Calculated properties

When Sr3Ga3Ge2SbO14 (P321) is calculated with PBEsol, the softest optical mode frequency at q = 0 (negative if unstable) is 43.11 1/cm.

When ordered LaTa1.5Nb0.5Ru3 (I4mm) is calculated with r2SCAN, the volumetric mass density is 11.64 g cm⁻³, the mean nearest-neighbour (NN) spacing is 2.719 Å, the a-axis length is 4.459 Å, the unit cell dimension c is 21.81 Å, the average nearest-neighbor distance around Nb (CN = 8) is 2.700 Å and the average nearest-neighbor distance around Ta (CN = 8) is 2.698 Å.

We ran HSE06 on ordered Mg0.4Hg0.6S0.2Te0.8 (R3m) and found that its calculated minimum direct band gap is 0.327 eV.

We ran optB88-vdW on ordered BaZr0.5Ti0.5O3 (Fm-3m) (uniaxial strain ε = -0.75% along [111]) and found that its V/N is 14 A^3/atom.

When TlInCl3 (R3) (+1.5% biaxial strain in the (0001) plane, other dimensions held) is calculated with HSE06, the calculated band gap is 2.9 eV.

When ordered Na0.5Li0.5TaS2 (P-3m1) is calculated with optB88-vdW, the calculated band gap is 0.7 eV.

When L12 MnNi3 (Pm-3m) (+1% uniaxial strain along [110]) is calculated with HSE06, the calculated band gap is 0.0 eV. In the lab, unstrained MnNi3 (ordered fcc, Pm-3m) shows a band gap of 0 eV (metallic, no gap).

We ran HSE06 on TiPt4 (I4/m) and found that its V/N is 15 A^3/atom.

When La2YScO6 (P-6m2) is calculated with r2SCAN, the formation energy is -3.5 eV per atom.

When InS (Cmcm) is calculated with HSE06, the V/N is 22 A^3/atom. Measurements on InS (Pnnm) find a volume of 23.29 Å³/atom (diffraction).

We ran r2SCAN on KZnP (P63/mmc) and found that its calculated minimum direct band gap is 1.345 eV.

We ran r2SCAN on ordered In0.6Ga0.4P0.8As0.2 (Imm2) ((001) biaxial strain, ε = -1%) and found that its calculated band gap is 1.0 eV.

We ran TM on W3Al (Pm-3n) and found that its density of states N(E) averaged over approximately E_F ± 0.2 eV is 0.407 states/eV per atom.

When zincblende magnesium telluride (under +4.5% shear between [001] and [110]) is calculated with r2SCAN50, the calculated band gap is 5.4 eV. When unstrained MgTe (F-43m) is measured, the band gap is 3.5 eV (quoted in the Experimental column of Table 1).

When HfNbN2 (Pmma) is calculated with HSE06, the V/N is 11 A^3/atom.

When iridium monoboride (P4/nmm) is calculated with HSE06, the V/N is 11 A^3/atom.

We ran PBEsol on Ga2B4As3Sb3 (P3m1) ((0001) biaxial strain, ε = -1%) and found that its V/N is 18 A^3/atom.

When ZrCo2Al (I4/mmm) is calculated with LDA, the magnetization M is 0.2 μB/atom. In the lab, ZrCo2Al (Fm-3m) shows a saturation moment per atom of 0.1975 μB.

We ran SevenNet-l3i5 (machine-learned potential) on Sr2CaGaN3 (P4/mmm) and found that its isotropic shear modulus μ (Hill approximation) is 27.11 GPa, its E_VRH is 70.88 GPa, its elastic stiffness coefficient c11 is 116.7 GPa, its elastic stiffness coefficient c12 is 34.68 GPa, its elastic stiffness coefficient c13 is 52.28 GPa and its elastic stiffness coefficient c33 is 61.22 GPa.

We ran mBJ on Ca6Se3TeS2 (C2/m) (remark: doubtful) and found that its conduction-band effective mass is 0.47 mₑ.

We ran MACE-MPA-0 (machine-learned potential) on Au2GeSb (R3m) and found that its V/N is 22 A^3/atom.

When LaMnFePb2 (I-4m2) is calculated with PET-OMat-S (machine-learned potential) (remark: not the ground state), the V/N is 24 A^3/atom.

When Ba5Ta4O15 (P-3m1) is calculated with r2SCAN50, the calculated minimum direct band gap is 7.951 eV.

When SnC2N2Te2 (P-1) is calculated with LDA, the orientationally averaged effective hole mass (harmonic average) is 0.515 mₑ.